BiNi2AlO6 (space group P4/nmm) / r2SCAN+U+rVV10 / largest atomic magnetic moment 1.38 μ_B / magnetization 0.00 T / absolute spin polarisation at the Fermi level 0.00 % / E(lowest non-FM order) − E(FM) -10 meV per magnetic atom
RbTiCdAs2 (space group P4222) / r2SCAN (remark: the magnetic order is undecided) / largest atomic magnetic moment 0.81 μ_B / magnetization 0.08 T / absolute spin polarisation at the Fermi level 100 % / E(lowest non-FM order) − E(FM) 0.0 meV per magnetic atom
pyrochlore Lu2V2O7 / r2SCAN+U / largest atomic magnetic moment 0.84 μ_B / magnetization 0.19 T / E(lowest non-FM order) − E(FM) 6 meV per magnetic atom [lab value: ordered moment = 0.97 μB (powder, for V, 5 K, SQUID saturation moment per V), saturation moment per atom = 0.169 μB (pyrochlore, 4.2 K)]
Zr2CoN (space group Cmcm) / r2SCAN / largest atomic magnetic moment 1.20 μ_B / magnetization 0.00 T / absolute spin polarisation at the Fermi level 0.00 % / E(lowest non-FM order) − E(FM) -16 meV per magnetic atom